tetragonal Ge<sub>5</sub>SSe<sub>2</sub>Te<sub>2</sub> (space group I4mm) was studied in DFT-PBEsol (remark: without LO-TO splitting), where its top zone-centre optical mode equals 249 cm^-1.
Within mBEEF, orthorhombic CaVNiSb<sub>2</sub> (space group F222) is found to have a magnetization M of 0.38 Bohr magnetons per atom.
monoclinic KNaMg<sub>2</sub>Si<sub>4</sub>O<sub>10</sub>F<sub>2</sub> (space group C2/m) (uniaxial strain ∥ [100]: -4.5%) was studied in r2SCAN+D3(BJ), where its mean high-frequency relative permittivity equals 2.375 and its static refractive index n(0) averaged over directions equals 1.541.
Within DFT-PBEsol, triclinic CuNb<sub>2</sub>S<sub>5</sub>O (space group P1) (uniaxial strain ∥ [010]: +1.5%) is found to have an atomic volume of 20.7 Å³ per atom.
tetragonal PbSe<sub>2</sub> (space group I4/mcm) was studied in DFT-PBEsol, where its atomic volume equals 26.2 Å³ per atom.
Within rSCAN, B2 CoGa (space group Pm-3m) is found to have a ΔE<sub>f</sub> of -0.21 eV atom⁻¹. Experimentally, it has a formation enthalpy of -71 kJ/mol (B2).
rhombohedral CdLa<sub>2</sub>SiO<sub>6</sub> (space group R-3) was studied in MACE-MPA-0 (machine-learned potential) (remark: without LO-TO splitting), where its top zone-centre optical mode equals 664 cm^-1.
Within OFR2, MgNi2AsP (space group Fmm2) is found to have a DOS within ~0.4 eV of E<sub>F</sub> of 0.453 states/eV per atom.
orthorhombic SrGa<sub>2</sub>Al<sub>4</sub> (space group Cmmm) was studied in DFT-r2SCAN, where its density ρ equals 4.030 g cm⁻³, its average nearest-neighbor distance equals 2.729 Å, its cell length b equals 15.17 Å and its Sr-site bond length averaged over the 16 nearest neighbours equals 3.432 Å.
Within DFT-r2SCAN, tetragonal BaZnSi<sub>3</sub> (space group I-4m2) is found to have a density ρ of 4.631 g cm⁻³, an average nearest-neighbor distance of 2.692 Å, a length of lattice vector a of 4.668 Å, a length of lattice vector c of 9.445 Å and an average distance from the Si site to its first coordination shell of 2.574 Å.
monoclinic Ir<sub>4</sub>Tl<sub>4</sub>AlB (space group C2/m) was studied in PET-OMAD-S (machine-learned potential), where its atomic volume equals 17.3 Å³ per atom.
Within SevenNet-l3i5 (machine-learned potential), Sc2TiGa (space group P4/mmm) is found to have a C<sub>44</sub> of 20.41 GPa, a VRH Poisson's ratio of 0.388, a longitudinal wave speed c<sub>L</sub> in a polycrystal of 4.699 km/s, a v<sub>t</sub> (polycrystal) of 2.014 km/s and a Debye temperature (elastic) of 250.3 K.
delafossite PdCoO2 (space group R-3m) was studied in DFT-r2SCAN, where its density ρ equals 7.979 g cm⁻³, its average nearest-neighbor distance equals 1.922 Å and its length of lattice vector a equals 2.830 Å. In experiments on PdCoO2 (R-3m), a = 2.83, c = 17.73 Å (3R delafossite, 300 K).
Within OFR2, cubic Laves phase CaRh<sub>2</sub> is found to have a ΔE<sub>f</sub> of -0.38 eV atom⁻¹.
Cu2CdGeSeTe3 (space group Cm) was studied in MACE-MPA-0 (machine-learned potential), where its bulk modulus B equals 44 GPa.
Within DFT-PBEsol, monoclinic MgHfSiO<sub>5</sub> (space group Cc) (pressurized to 4 GPa) is found to have a computed minimum direct band gap of 4.514 eV.